{"formula": "orthorhombic NbAsS", "sg": "Immm, orthorhombic", "xc": "PBEsol+SOC", "theoretical energy band gap [eV]": 0.00}
{"formula": "orthorhombic CoMn", "sg": "Pmma, orthorhombic", "case": "8 GPa", "xc": "HSE12", "theoretical energy band gap [eV]": 0.00}
{"formula": "zircon-type ScVO4", "sg": "I41/amd", "expt.": "optical gap 3.49 eV (77 K, lowest band of the luminescence excitation spectrum)", "xc": "DD-RSH-CAM", "theoretical energy band gap [eV]": 5.37}
{"formula": "tetragonal SnV2", "sg": "I4/mmm, tetragonal", "case": "6 GPa", "xc": "r²SCAN", "theoretical energy band gap [eV]": 0.00}
{"formula": "rhombohedral GeCdZn5Se7", "sg": "R3m, rhombohedral", "xc": "HSE06", "theoretical energy band gap [eV]": 1.46}
{"formula": "orthorhombic iodine trifluoride (IF3)", "sg": "Cmc2_1, orthorhombic", "case": "2 GPa", "xc": "HSE06+D3(BJ)", "theoretical energy band gap [eV]": 2.94}
{"formula": "MgS", "sg": "R3m", "xc": "Hartree-Fock", "theoretical energy band gap [eV]": 10.99}
{"formula": "tetragonal InMgCa", "sg": "I4/mmm, tetragonal", "xc": "rMS-RPBEl", "theoretical energy band gap [eV]": 0.00}